{"compound": "Hf3TiRh4Sb4", "space_group": "P-43m", "method": "DD-r2SCANH", "theoretical band gap E_g [eV]": 1.55}
{"compound": "LaCo", "space_group": "R-3m", "method": "PBEsol+DMFT", "largest screened d-shell local moment in the paramagnetic phase [μB]": 0.326, "largest instantaneous d-shell magnetic moment [μB]": 1.474, "effective mass enhancement": 1.385}
{"compound": "Ta3MoAu2", "space_group": "Amm2", "method": "PET-OMat-S (machine-learned potential)", "Debye temperature from elastic constants [K]": 244.8}
{"compound": "orthorhombic Mg4SSeTe2", "space_group": "Amm2", "method": "r2SCAN meta-GGA", "conduction-band effective mass [m0]": 0.27}
{"compound": "tetragonal Y2S", "space_group": "P4/nmm", "system": "lattice parameters set to Sc2S values", "method": "r2SCAN meta-GGA", "remark": "doubtful: two programs disagree under PBEsol", "product of resistivity and electron mean free path along the c direction [10⁻¹⁶ Ω m²]": 27.49}
{"compound": "triclinic As4TeSe3Cl4", "space_group": "P1", "method": "rVV10", "formation energy [eV per atom]": -0.45}
{"compound": "cubic RhAgCdH6", "space_group": "F-43m", "method": "sX-LDA", "theoretical minimum direct band gap [eV]": 3.913}
{"compound": "AlGa2NAs2", "space_group": "Imm2", "method": "PET-MAD-S 1.6 (machine-learned potential)", "remark": "without LO-TO splitting", "highest-frequency Γ mode without LO–TO splitting [cm-1]": 485}
{"compound": "orthorhombic Zn5Hf", "space_group": "Cmmm", "method": "MACE-MPA-0 (machine-learned potential)", "formation energy [eV per atom]": -0.13}
{"compound": "InAuSn", "space_group": "F-43m", "system": "on the lattice of InNiSn", "method": "r2SCAN+rVV10", "DOS within ~0.2 eV of E_F [states/eV per atom]": 0.228, "average v_F [10⁵ m/s]": 11.87}
{"compound": "KO3Cl phase II", "space_group": "R3m", "measured": "KO3Cl (P21/m): volume = 17.05 Å³/atom (diffraction)", "method": "HSE06 hybrid DFT", "remark": "doubtful: it relaxed to a cell whose proportions differ from the given one's by over 8%", "volume [Å^3/atom]": 17.2}
{"compound": "tetragonal Al3Ru4Mo", "space_group": "P4/mmm", "method": "HSE06 hybrid DFT", "single-crystal elastic constant C33 [GPa]": 457.5, "single-crystal elastic constant C44 [GPa]": 120.1, "Poisson's ratio (Voigt–Reuss–Hill average)": 0.274, "v_L (polycrystal) [km s⁻¹]": 6.965, "S-wave velocity of the polycrystalline material [km s⁻¹]": 3.885, "Debye temperature from elastic constants [K]": 541.4}